{"compound": "AuSb", "space_group": "Pmma", "method": "r²SCAN+rVV10", "volume [Å³ per atom]": 22.3}
{"compound": "RbZr4S8", "space_group": "R-3m", "method": "r²SCAN", "volume [Å³ per atom]": 29.6}
{"compound": "Ga2Al4O8(O2)", "space_group": "Pnnm", "system": "Zn-on-Ga substitution (Zn_Ga)", "method": "the study of a defect (r²SCAN, along one configuration coordinate)", "width of the defect's emission band at half its height, at 300 K [eV]": 0.99, "defect's Huang-Rhys factor": 17.8}
{"compound": "Ca3Pd6Ga2", "space_group": "Im-3m", "method": "r²SCAN", "formation energy [eV per atom]": -0.77}
{"compound": "Ni7B3", "space_group": "P6_3mc", "system": "Al at an interstitial site (Al_i)", "method": "r²SCAN", "remark": "with one B atom pushed out of its site", "voltage for one added Al atom [V]": -0.46, "volume that one added Al atom takes up [Å³]": 16.4}
{"compound": "beta-SiB3", "system": "Ni-on-B substitution (Ni_B)", "method": "r²SCAN, against HSE06's band edges", "defect's donor level, below the conduction-band bottom [eV]": 1.24, "defect's acceptor level, above the valence-band top [eV]": 1.39, "defect's deepest level, from the nearer band edge [eV]": 0.94}
{"compound": "Y4SnN3", "space_group": "P6_3/mmc", "method": "r²SCAN", "shear modulus [GPa]": 86, "Young's modulus [GPa]": 210}
{"compound": "La2GaN3", "space_group": "C2/c", "method": "HSE06", "volume [Å³ per atom]": 15.5}
{"compound": "Rb4OsO4", "space_group": "C2/m", "method": "r²SCAN", "density [g/cm³]": 5.11, "energy above competing phases [meV/atom]": -49, "cohesive energy [eV/atom]": 3.91}
{"compound": "GdVO4", "space_group": "I41/amd", "system": "(100) surface", "method": "r²SCAN", "adsorption energy of H2O on a metal or metalloid ion [eV]": -0.83, "adsorption energy of NH3 on a metal or metalloid ion [eV]": -0.94, "adsorption energy of H2O on a metal or metalloid ion less that of NH3 [eV]": 0.10}
{"compound": "CaMn2F6", "space_group": "P4_2/mnm", "method": "the RPA on formation and cohesion (on r²SCAN's orbitals)", "remark": "from α-Mn and F2 molecules", "formation energy by the RPA [eV per atom]": -3.31}
{"compound": "GaTe", "space_group": "R-3m", "method": "r²SCAN+D4", "shear modulus [GPa]": 16, "Young's modulus [GPa]": 40}
{"compound": "Tb5Zn4Tl", "space_group": "R-3m", "method": "r²SCAN", "formation energy [eV per atom]": -0.40}
{"compound": "SrZnSnSe4", "space_group": "Fdd2", "method": "r²SCAN+rVV10", "bulk modulus [GPa]": 35}
{"compound": "Pt7Ag4", "space_group": "C2/m", "method": "r²SCAN", "shear modulus [GPa]": 55, "Young's modulus [GPa]": 150}
{"compound": "Mn2FeCr3O8", "space_group": "R-3m", "system": "(01-15) surface", "method": "r²SCAN+U", "remark": "may be polar", "surface energy [J/m²]": 1.69}
{"compound": "PbNi6Mn2Te3O18", "space_group": "P6_3/m", "method": "r²SCAN+U", "largest atomic moment [μB]": 4.21, "magnetisation [T]": 0.00, "lead of parallel spins over the best other order [meV per magnetic atom]": -17}
{"compound": "hexagonal perovskite Ba3ZnRu2O9", "method": "r²SCAN", "formation energy [eV per atom]": -2.13}
{"compound": "Mg3TeO6(11-20)", "space_group": "R-3", "method": "r²SCAN", "remark": "about 0.6 eV more on a face of like energy", "semilocal electron affinity [eV]": 2.15, "semilocal ionisation energy [eV]": 6.15}
{"compound": "K2Mn3F8", "space_group": "Cmmm", "method": "r²SCAN+U", "theoretical band gap [eV]": 3.77}
{"compound": "NbS", "space_group": "P-6m2", "method": "r²SCAN", "formation energy [eV per atom]": -1.07}
{"compound": "TcAl6", "space_group": "Cmcm", "method": "LDA", "formation energy [eV per atom]": -0.27}
{"compound": "cubic Laves phase ZrCo2(211)", "method": "r²SCAN", "work function [eV]": 4.02}
{"compound": "AgMg2AlTe4", "space_group": "I-42m", "method": "r²SCAN+rVV10", "theoretical band gap [eV]": 2.31}
{"compound": "Zr6NiAl2", "space_group": "P-62m", "method": "r²SCAN", "density [g/cm³]": 6.00, "energy above competing phases [meV/atom]": 6, "cohesive energy [eV/atom]": 5.47, "states at Fermi level [per eV per atom]": 1.10}
{"compound": "GdNiGa3Ge", "space_group": "I4mm", "method": "r²SCAN", "net magnetic moment [μB per atom]": 0.00}
{"compound": "MnCo3", "space_group": "Fm-3m", "experiment": "Co0.75Mn0.25 (alloy, Fm-3m): saturation moment per atom = 0.5 μB (magnetisation)", "method": "r²SCAN", "net magnetic moment [μB per atom]": 2.27}
{"compound": "Lu2MgTe4", "space_group": "Fd-3m", "method": "derived from HSE06, and from the study of doping limits (r²SCAN, against HSE06's band edges)", "span between the two doping limits [eV]": 2.35}
{"compound": "Cu2BeSnS4", "space_group": "I-42m", "method": "HSE06", "net magnetic moment [μB per atom]": 0.00}
{"compound": "Ti3SnN2", "space_group": "P63/mmc", "method": "r²SCAN", "net magnetic moment [μB per atom]": 0.00}
{"compound": "CuAlP2S6", "space_group": "R3", "system": "scheme: MBD-FI, parts: layers", "method": "HSE06 without dispersion (on r²SCAN+D4's structures)", "exfoliation energy in HSE06 without a dispersion term [meV/Å²]": -1.7}
{"compound": "Ti2Nb5Mo4", "space_group": "C2/m", "method": "r²SCAN", "net magnetic moment [μB per atom]": 0.00}